{"compound": "Sc6SnTe10", "space_group": "R-3m", "system": "+3% biaxial strain in the (0001) plane, other dimensions held", "method": "HSE06+D3", "calculated band gap [eV]": 0.9}
{"compound": "OSeSn", "space_group": "P31", "method": "B1WC", "calculated band gap [eV]": 2.0}
{"compound": "ruthenium tetraphosphide (RuP4)", "space_group": "C2221", "system": "on the lattice of FeP4", "expt.": "unstrained RuP4 (r, CdP4 type, P21/c): band gap 0.38 eV (powder, 300 to 500 K, thermal gap, twice the resistivity activation energy, resistivity vs temperature)", "method": "HSE06 hybrid DFT", "calculated band gap [eV]": 1.3}
{"compound": "As2Ni8P", "space_group": "C2/m", "system": "+1.6% biaxial strain in the (001) plane, other dimensions held", "method": "HSE06 hybrid DFT", "calculated band gap [eV]": 0.0}
{"compound": "Al2As4In5N3", "space_group": "R3m", "method": "DFT (PBEsol)", "calculated band gap [eV]": 0.0}
{"compound": "GeP", "space_group": "Cmc21", "expt.": "GeP (C2/m): band gap 0.9 eV", "method": "HSE06+D3(BJ)", "calculated band gap [eV]": 1.4}
{"compound": "AgAsI6Li2", "space_group": "R-3", "system": "at 4 GPa", "method": "GLLB-SC", "calculated band gap [eV]": 2.8}
{"compound": "GeIn2O6Zn", "space_group": "R3", "system": "-2.4% uniaxial strain along [0001], other dimensions held", "method": "evGW0@r²SCAN", "calculated band gap [eV]": 3.6}
{"compound": "Mo3Ti2", "space_group": "R-3m", "method": "HSE06 hybrid DFT", "calculated band gap [eV]": 0.0}
{"compound": "plutonium arsenide (PuAs)", "space_group": "Fm-3m", "method": "PBEsol+SOC", "calculated band gap [eV]": 0.0}
{"compound": "zinc hexafluorozirconate (ZnZrF6)", "space_group": "R-3", "method": "PBE0", "calculated band gap [eV]": 9.5}
{"compound": "HfS6TiV", "space_group": "P3m1", "system": "on the lattice of HfTiVSe6", "method": "TM", "calculated band gap [eV]": 0.0}